Calculated properties

## Ag-Cu-Al compound AgCu₂Al [F-43m], at 6 GPa
WC results
cell volume per atom: 13.1 Å³/atom

## Mg₂GeSiO₆ [R3]
PBE results
conduction-band effective mass: 0.41 m_e

## Hf2ZrSiO8 [I-4m2], -1.5% biaxial strain in the (001) plane
PBEsol results
calculated electronic band gap: 4.08 eV

## ZnSnNAs [R3m]
PET-OMAD-S (machine-learned potential) results
cell volume per atom: 18.7 Å³/atom

## zirconium nickel silicide (ZrNiSi₄) [P2/c]
PBEsol results
average of the 10 shortest interatomic distances from the Ni site: 2.654 angstrom

## Nb₄CP₃ [Pmmm]
PBEsol results
unit-cell parameter a: 3.393 angstrom
b-axis lattice constant: 4.898 angstrom
unit cell dimension c: 7.103 angstrom
density: 6.704 g cm⁻³
mean NN distance: 2.363 angstrom
minimum first-shell distance around C: 2.218 angstrom

## potassium magnesium telluride (K₆MgTe₄) [P6₃mc]
PET-MAD-S 1.6 (machine-learned potential) results
K_0: 16 GPa

## Hf₂Zr₂S₃Se₅ [P3m1], under biaxial strain of +2% in the (0001) plane
PBE+D3(BJ) results
cell volume per atom: 24.0 Å³/atom

## Fe-Ru compound FeRu [P4/mmm]
PBE results
remark: doubtful
cell volume per atom: 12.2 Å³/atom

## cesium thorium fluoride (Cs₂ThF₆) [P-62m]
r2SCAN results
low-frequency dielectric constant: 8.3

## barium manganese zinc fluoride (Ba₂MnZn₂F₁₀) [C2/m]
PBE+U results
unit-cell parameter a: 18.96 angstrom
b-axis lattice constant: 6.120 angstrom
unit cell dimension c: 8.132 angstrom
β angle of the conventional unit cell: 111.0 degrees

## GeSb2Te4 [R3m]
LAK results
remark: doubtful: it includes the strain energy of another functional's geometry
relative energy vs. the R-3m polymorph: -133.2 meV atom⁻¹

## platinum(II) sulfide [P4₂/mmc]
HSE06 results
calculated electronic band gap: 1.66 eV
lab value: band gap = 1.4 eV (powder, diffuse reflectance)

## hafnium tin oxide (HfSnO₄) [P-4m2], lattice parameters set to HfTiO₄ values
HSE06 results
calculated minimum direct band gap: 3.903 eV

## Ta-Mo compound Ta₃Mo [P4/mmm], under biaxial strain of -2.25% in the (001) plane, other dimensions fixed
EAM (force field) results
energy difference ΔE with respect to the unstrained lattice: 25.51 meV atom⁻¹
average in-plane stress (σ_xx + σ_yy)/2 (tensile > 0): -10.98 GPa

## strontium hafnium ruthenium oxide (Sr₂HfRuO₆) [P4/mcc]
SevenNet-0 (machine-learned potential) results
maximum zone-centre vibrational frequency of the computational cell: 785.3 cm-1
relative energy E_rel (reference: I4/m ordering): 11.87 meV atom⁻¹

## SnScSbTe4, sheet
HSE03 results
remark: doubtful
EA: 5.00 eV

## rutile-type zirconia [P4₂/mnm]
PBE0@PBE results
calculated electronic band gap: 6.27 eV
lab value: ZrO2 (P21/c): band gap = 5.5 eV

## calcium strontium titanium oxide (Ca₂SrTi₃O₉) [Amm2], -4.5% strain applied along the [100] axis
PET-MAD-S 1.6 (machine-learned potential) results
energy difference ΔE with respect to the unstrained lattice: 18.54 meV atom⁻¹
uniaxial tensile stress (negative in compression): -10.78 GPa

## potassium carbonate [P6₃/mmc]
HSE06@PBE results
calculated electronic band gap: 5.08 eV

## GeWO5 [I4mm]
PBE results
cell volume per atom: 16.4 Å³/atom

## In₆AlAs₄Sb₃ [Imm2], under biaxial strain of +1% in the (001) plane, other dimensions fixed
PBE+D3(BJ) results
calculated electronic band gap: 0.00 eV

## cobalt lanthanum tantalum nitride (Co₂LaTaN₄) [I-4m2], at 6 GPa
PBEsol results
unit-cell parameter a: 4.213 angstrom
unit cell dimension c: 10.75 angstrom
density: 8.594 g cm⁻³
mean NN distance: 2.101 angstrom
average of the 4 shortest interatomic distances from the Co site: 2.158 angstrom

## In₄C₂Ge [R3m]
r²SCAN+rVV10 results
density of states within about 0.2 eV of the Fermi energy: 0.231 states/eV per atom